Computed values

compound  symmetry  case  measured  method  bulk modulus [GPa]
Mg6LuHf  P-6m2  -  -  PET-OMAD-S (machine-learned potential)  48
ordered Sn0.8Si0.2  R-3m, #166  -  -  DFT-PBEsol  47
Zn2SeTe  P3m1  -  -  DFT-PBE  48
Al2FeLaO6  P4/mmm, #123  -  -  MACE-MPA-0 (machine-learned potential)  180
ordered Na0.6Li0.4F  R-3m, #166  -  -  PET-MAD-S 1.6 (machine-learned potential)  59
SiSn  I212121  -  -  PET-OMat-S (machine-learned potential)  53
ordered GaP0.25As0.75  Amm2, #38  with the lattice vectors of In4PAs3  -  PET-MAD-S 1.6 (machine-learned potential)  25
Al2O3  R-3  -  Al2O3 (phase not stated): bulk modulus 255 GPa  DFT-PBE  188
CrHfN3Ta  P3m1, #156  -  -  PET-OMat-S (machine-learned potential)  264
Co3Pd  Imm2, #44  -  -  SevenNet-0 (machine-learned potential)  161
BP  P-6m2, #187  -  BP (F-43m): bulk modulus 169 GPa  GFN1-xTB (tight binding)  76
MoNi  P4/mmm, #123  -  -  MACE-MPA-0 (machine-learned potential)  239
GeN2Zn  R3m, #160  -  -  PET-MAD-S 1.6 (machine-learned potential)  159
TaVN2  P-6  -  -  PET-OMAD-S (machine-learned potential)  297
Ni3Pd  P4/mmm, #123  -  -  EAM (force field)  155
Al3NP2  I-4m2  -  -  DFT (r2SCAN)  115
Ge7Pb  I-42m, #121  -  -  MACE-MPA-0 (machine-learned potential)  58
In4SeS3  P-6m2  -  -  MACE-MPA-0+D3(BJ) (machine-learned potential)  37
GeO3Zr  Pm-3m, #221  with the lattice vectors of SnZrO3  -  LAK  144
GeRuV6  Pm-3, #200  -  -  MACE-MPA-0 (machine-learned potential)  194
GaNbP  P-62m, #189  -  -  MACE-MPA-0 (machine-learned potential)  153
GaMgN4SnY  Pm, #6  -  -  DFT (r2SCAN)  133
CoCu5Sn6  P-3m1, #164  -  -  DFT-PBEsol  107
ordered Mo0.75W0.25S2  Imm2, #44  -  -  optB88-vdW  58
Co5Cu  P-3m1  -  -  MEAM (force field)  194
MgS2TeZn2  Imm2, #44  -  -  DFT-PBE  54
zinc-blende MgSe  F-43m, #216  -  MgSe (Fm-3m): bulk modulus 62.8 GPa (powder, energy-dispersive X-ray diffraction under pressure)  DFT-PBE  45
GeO4Zr  Cmmm, #65  -  GeO4Zr (I41/a): bulk modulus 238 GPa  MACE-MPA-0 (machine-learned potential)  196
Cd6S3SeTe2  P3m1  -  -  PET-OMat-S (machine-learned potential)  43
SnTe2Zn  R-3m, #166  -  -  PET-OMAD-S (machine-learned potential)  50
CdHgSTe  P-4m2, #115  -  -  PBE+D3(BJ)  48
ordered In0.75Sc0.25N  Pm, #6  -  -  DFT-PBEsol  139